| compound | symmetry | case | method | remark | result | measured |
|---|---|---|---|---|---|---|
| TiCu2Al | P4mm | neutral Al vacancy (site 2 of 3), 48-atom cell | SOGGA | - | density of states within about 0.4 eV of the Fermi level 0.484 states/eV per atom | - |
| NaO₂Cl | C2/c | - | HSE06 | - | theoretical band gap 4.41 eV | - |
| Y₂Pt₉Ag intermetallic | P4/mmm | neutral Pt monovacancy (site 4 of 4), pure-element reservoirs, 24-atom supercell | r2SCAN | doubtful | defect formation energy 1.07 eV | - |
| CaCo₂Si₂N(1 0 0) | I4/mmm | 7.4 Å thin film | LDA | doubtful: it includes the strain energy of another functional's geometry | surface energy 2.13 J/m² | - |
| YMnSiN | P4/nmm | - | vdW-DF2 | - | net moment 0.27 μB per atom | - |
| titanium iridium germanide Ti₃Ir₂Ge₃ | P6̄2m | Al on the Ge site, 1 in every 9 substituted | r2SCAN | - | density of states within about 0.4 eV of the Fermi level 0.582 states/eV per atom | - |
| Ba₂Pt₃PdGa₄ intermetallic | C222 | Ge on the Ga site (site 3 of 3), 1 in every 12 substituted | N12 | doubtful: it includes the strain energy of another functional's geometry | substitution energy 0.01 eV | - |
| sodium hafnium iodide Na₂HfI₆ | R3̄ | - | r2SCAN+D3(BJ) | doubtful | mean electron mass 1.63 electron masses | - |
| yttrium oxide Y₄O | Pm3̄m | - | r2SCAN+SOC | - | density of states within about 0.4 eV of the Fermi level 1.159 states/eV per atom | - |
| Lu₄Co₂Sn₅ intermetallic | C2/m | - | HSE06 | - | density of states within about 0.4 eV of the Fermi level 0.401 states/eV per atom | - |
| MgZrCo₂ intermetallic | Fm3̄m | (1 1 0) surface, 8.6 Å thin film | PBEsol | - | work function 4.14 eV | - |
| PdAuIn2 | P-3m1 | (10-10) surface, 14.5 Å film | r2SCAN | - | density of states within about 0.2 eV of the Fermi level 0.375 states/eV per atom | - |
| Ca₂Ag intermetallic | P6̄2m | (101̄0) surface, 14.1 Å thin film | r2SCAN+SOC | doubtful: it includes the strain energy of another functional's geometry | surface energy 0.57 J/m² | - |
| Ni₂AlSi₂Ge | P2₁ | - | WC | - | density of states within about 0.4 eV of the Fermi level 0.226 states/eV per atom | - |
| gamma-CuMoO4 | P-1 | - | PBEsol | - | largest spin moment on one atom 0.546 μB | - |
| Mg₃La₄Y intermetallic | P4/mmm | (1 1 0) surface, 5.4 Å thin film | HSEsol | - | theoretical band gap 0.00 eV | - |
| CaLaCuGa intermetallic | F4̄3m | (1 1 0) surface, 5.1 Å thin film | PBEsol | - | surface energy 0.81 J/m² | - |
| BaNbP₂O₈ | C2/m | - | r2SCAN | - | lattice constant a 8.419 Å; lattice constant b 5.322 Å; lattice constant c 7.857 Å | - |
| ZrAg5 | P4/mmm | Cd substituting for Ag (site 3 of 3), 1 in 20 | AM05 | doubtful: it includes the strain energy of another functional's geometry | substitution energy -0.17 eV | - |
| TiVMo2O10 | P4 | Nb substituting for Mo, 1 in 4 | PBEsol+SOC | - | net spin moment of the cell 0.998 μB; largest spin moment on one atom 0.395 μB; largest orbital moment on one atom, in size 0.016 μB | - |
| Sc₂TeSe(101̄0) | R3̄m | 11.4 Å thin film | HSE06 | - | theoretical band gap 0.00 eV | - |
| Mg2Zn5Te7 | Imm2 | Al substituting for Zn (site 2 of 3), 1 in 10 | PET-OMAD-S (machine-learned potential) | - | substitution energy 0.36 eV | - |
| cesium sodium fluoride CsNa₂F₃ | Immm | (0 1 0) surface, 11.4 Å thin film | LDA | doubtful: it includes the strain energy of another functional's geometry | surface energy 0.46 J/m² | - |
| barium strontium gallium silicide BaSr₂Ga₂Si₂ | Immm | (0 1 0) surface, 12.1 Å thin film | HSE06 | - | density of states within about 0.2 eV of the Fermi level 0.374 states/eV per atom | - |
| bismuth indium selenide Bi₃InSe₆ | P2₁/m | - | PBEsol | - | theoretical widest gap near the Fermi level 0.232 eV; theoretical gap between filled and empty levels 0.232 eV | Bi1.5In0.5Se3 (alloy, R-3m): band gap = 0.6 eV (film, optical) |
| copper silver titanium telluride Cu₂Ag₂TiTe₄ | C2 | - | PET-OMat-S (machine-learned potential) | - | energy of formation -0.29 eV per atom | - |
| MgGa4O7 | C2/c | Na substituting for Mg, 1 in 4 | r2SCAN | - | net spin moment of the cell 1 μB; largest spin moment on one atom 0.264 μB | - |
| Mg2AgGaS4 | I-42m | (100) surface, 5.7 Å film | TASK | - | electron affinity 3.40 eV | - |
| cadmium mercury zinc telluride CdHgZn₃Te₅ | Cm | - | HSE06 | - | lattice constant a 23.16 Å; lattice constant b 4.453 Å; lattice constant c 6.327 Å; density 6.069 g/cm³; mean distance to the nearest neighbour 2.697 Å; β of the conventional cell 105.9 ° | - |
| Zn3Ga2Ge3N8 | P-4 | neutral Ge vacancy (site 2 of 2), 32-atom cell, from the pure elements | HSE06 | doubtful: it includes the strain energy of another functional's geometry | defect formation energy 8.19 eV | - |
| LaCoAl intermetallic | C2/m | (0 1 0) surface, 8.9 Å thin film | r2SCAN | - | density of states within about 0.2 eV of the Fermi level 0.787 states/eV per atom | - |
| AuAsTe | C2/m | - | r2SCAN | - | energy of formation 0.01 eV per atom | - |